{"formula": "Sc6Co16Si7", "sg": "Fm-3m", "xc": "r2SCAN", "bulk modulus [GPa]": 161}
{"formula": "NaLiO", "sg": "Pnma", "xc": "r2SCAN", "density [g/cm³]": 2.61, "energy above competing phases [meV/atom]": 39, "cohesive energy [eV/atom]": 3.46}
{"formula": "potassium manganese oxide (KMnO4)", "sg": "#62", "case": "compare: mixture", "xc": "PBEsol", "volume in PBEsol [Å³ per atom]": 15.82, "formation energy in PBEsol [eV per atom]": -1.552, "observed": "volume 16.20 Å³/atom (diffraction), formation enthalpy -837.2 kJ/mol (298.15 K)"}
{"formula": "yttrium zirconium nitride (Y2Zr7N10)", "sg": "#194", "xc": "r2SCAN", "formation energy [eV/atom]": -1.82}
{"formula": "indium iridium oxide (In6IrO12)", "sg": "#148", "xc": "r2SCAN", "elongation of the equilibrium shape": 1, "flatness of the equilibrium shape": 1.28, "share of the equilibrium shape on its main form of face [%]": 59, "mean surface energy of the equilibrium shape [J/m²]": 0.98, "formation energy of a 5 nm particle [eV per atom]": -1.488, "sphericity of the equilibrium shape": 0.87}
{"formula": "BeIn2SiS4", "sg": "#13", "xc": "HSE06", "calculated least direct gap [eV]": 2.23}
{"formula": "Ti4Ge3N8", "sg": "#166", "xc": "r2SCAN", "density [g/cm³]": 5.51, "cohesive energy [eV/atom]": 5.53, "states at Fermi level [per eV per atom]": 0.365}
{"formula": "K8Zn8Mo12O47(O2)", "sg": "P1", "xc": "r2SCAN", "formation energy [eV/atom]": -2.05}
{"formula": "La4N2S3", "sg": "Pnnm", "xc": "r2SCAN", "shear modulus [GPa]": 31, "Young's modulus [GPa]": 78}
{"formula": "LiBiSeI2", "sg": "#158", "xc": "r2SCAN+rVV10", "barrier to sliding [meV/Å²]": 1.24, "barrier to sliding, at the harder gap if there are two [meV/Å²]": 1.24}
{"formula": "Ni3Ge2Si", "sg": "#14", "xc": "PBEsol", "formation energy [eV/atom]": -0.43}
{"formula": "Ba2Sc2O5", "sg": "P4/mmm", "xc": "PBEsol", "formation energy [eV/atom]": -3.21}
{"formula": "Na2La4Ge2Te3", "sg": "#164", "xc": "r2SCAN", "volume [Å³/atom]": 32.3}
{"formula": "Ba2B2O5", "sg": "P21/c", "xc": "r2SCAN", "volume [Å³/atom]": 15.9}
{"formula": "Li3Pt(OH)S2", "sg": "#71", "xc": "r2SCAN, with faces that a learned potential relaxed and DFT didn't", "formation energy of a 5 nm particle, from slabs that a learned potential relaxed and DFT didn't [eV per atom]": -1.164}
{"formula": "calcium lutetium hafnium nitride (CaLuHfN3)", "sg": "#151", "xc": "HSE06", "calculated least direct gap [eV]": 2.05, "calculated band gap with spin-orbit coupling [eV]": 1.34}
{"formula": "CaMnTeO6(0001) surface", "sg": "#149", "xc": "r2SCAN+U", "ionization energy [eV]": 5.05}
{"formula": "cesium calcium hydride (Cs7Ca2H11)", "sg": "#12", "case": "(30-1) slab", "xc": "r2SCAN+rVV10", "remark": "perhaps lowered by a distortion", "surface energy [J/m2]": 0.28}
{"formula": "intermetallic Ca3Pd4Pb13", "sg": "#223", "xc": "r2SCAN", "formation energy [eV/atom]": -0.35}
{"formula": "barium palladium hafnium oxide (Ba4Pd2HfO8)", "sg": "#119", "case": "(001) slab", "xc": "the study of adsorption in HSE06 (starting from r2SCAN's structures)", "adsorption energy of CO by HSE06 [eV]": -0.69}
{"formula": "HfZrBeGe3Se", "sg": "P4/nmm", "case": "compare: mixture", "xc": "BEEF-vdW against the same mixture relaxed again", "energy in BEEF-vdW above the mixture of its competing phases [meV per atom]": 43}
{"formula": "Sc2AsS", "sg": "#141", "xc": "r2SCAN", "shear modulus [GPa]": 66, "Young's modulus [GPa]": 161}
{"formula": "palladium hafnium oxide (PdHf7O16)", "sg": "#1", "xc": "r2SCAN", "formation energy [eV/atom]": -3.35}
{"formula": "intermetallic CoNi2Ga4", "sg": "#139", "xc": "r2SCAN", "calculated band gap [eV]": 0.00}